Calculated properties

Formula; Symmetry; Functional; Reuss bulk modulus K_R at room temperature (r2SCAN) [GPa]; experimental value
Cu₂BeGeSe₄; I-4, No. 82; r2SCAN, Reuss's bound at 300 K; 68.9; -
Pm₃Er; P6₃/mmc, No. 194; r2SCAN, Reuss's bound at 300 K; 34.8; -
YCu₂Ge₂; I4/mmm, No. 139; r2SCAN, Reuss's bound at 300 K; 104.7; -
Hf3BN2; Cmcm; r2SCAN, Reuss's bound at 300 K; 240.0; -
TiB; Cmcm, No. 63; r2SCAN, Reuss's bound at 300 K; 206.4; -
Mg₆Ni₁₆Ge₇; Fm-3m, No. 225; r2SCAN, Reuss's bound at 300 K; 140.3; -
CaNi₂Al; Pmma, No. 51; r2SCAN, Reuss's bound at 300 K; 63.1; -
V₂P; Pnma, No. 62; r2SCAN, Reuss's bound at 300 K; 209.5; -
Ca₂HfO₄; Pbam, No. 55; r2SCAN, Reuss's bound at 300 K; 128.4; -
BaY2O4; Pnma; r2SCAN, Reuss's bound at 300 K; 118.8; -
LaHf3N4; R-3m; r2SCAN, Reuss's bound at 300 K; 213.2; -
Zr₆AlC₄; Cmcm, No. 63; r2SCAN, Reuss's bound at 300 K; 164.5; -
La₂W₃O₁₂; C2/c, No. 15; r2SCAN, Reuss's bound at 300 K; 61.0; bulk modulus = 63.4 GPa (powder, diamond-anvil-cell XRD to 6 GPa)
Cu₃Ag; P4/nmm, No. 129; r2SCAN, Reuss's bound at 300 K; 128.0; -
chalcopyrite CuAlS₂; -; r2SCAN, Reuss's bound at 300 K; 84.6; bulk modulus = 99 GPa (300 K, X-ray diffraction under pressure)
MgZnTeSe; R3m; r2SCAN, Reuss's bound at 300 K; 47.6; -
HfZr2C2; C2/m; r2SCAN, Reuss's bound at 300 K; 163.2; -
NaV2O4; Pmmn; r2SCAN, Reuss's bound at 300 K; 70.8; -